Compound, Space group, System, expt., Functional, Remark, Result
Ni5CoFeMn, "P4/mmm, #123", in the unit cell of MnFePtNi5, -, LDA, -, maximum local spin moment 2.886 μB
antiperovskite PbSr3O, "Pm-3m, #221", -, -, CHGNet 0.3.0 (machine-learned potential), -, compression modulus 51 GPa
NiCoAl2, "P4/mmm, #123", -, -, GGA-PBE, doubtful: it includes the strain energy of another functional's geometry, formation energy per atom -0.60 eV atom⁻¹
Pb2Ru3La, "P6/mmm, #191", 1.5 GPa, -, vdW-DF2, -, magnetic moment per atom 0.04 μ_B/atom
PNbO4, "Cmcm, #63", -, -, GGA-PBE, -, formation energy per atom -2.15 eV atom⁻¹
Sb4S3Te3, "C2/m, #12", -, -, PBE+D3(BJ), -, formation energy per atom -0.19 eV atom⁻¹
PbSi3C4, "P3m1, #156", [11-20] axis strained uniaxially by +1.5%, -, GGA-PBEsol, -, volume 12.2 Å3/atom
Al3InP2As2, "Pm, #6", biaxially strained by +2.4% in the (001) plane, -, PBE+D3(BJ), -, theoretical minimum direct band gap 1.226 eV
Ga3PAs2, "Imm2, #44", -, -, revPBE, -, theoretical E_gap 1.00 eV
face-centered cubic elemental ruthenium, -, -, "Ru (A3, P63/mmc): Debye temperature = 580 K; Ru (P63/mmc): longitudinal speed of sound = 6530 m/s, transverse speed of sound = 3.93 km/s (single crystal, 295 K); Ru (hcp, P63/mmc): Poisson's ratio = 0.25 (298 K, annealed)", r²SCAN, -, single-crystal elastic constant C44 256.6 GPa; νH 0.258; longitudinal wave speed cL in a polycrystal 6.925 km/s; aggregate shear-wave velocity VS 3.956 km/s; Debye temperature ΘD from the average sound velocity 548.2 K
MnNbAs2, P-3m1, -1% biaxial strain in the (0001) plane, -, GGA-PBE, doubtful: it relaxed to a cell whose proportions differ from the given one's by over 8%, volume 17.4 Å3/atom
plumbous oxide, -, "2D form, +3% in-plane uniaxial strain perpendicular to the shortest lattice vector", -, GGA-PBEsol, -, electron affinity (EA) 2.03 eV